1. Sb2 Sn1 Te4 [R-3m, #166]: rev-vdW-DF2 mean atomic volume 32.6 A^3/atom [expt.: volume 31.94 Å³/atom (diffraction)]
2. SrAgCoAs2 [P4/nmm]: PET-OMat-S (machine-learned potential) mean atomic volume 19.4 A^3/atom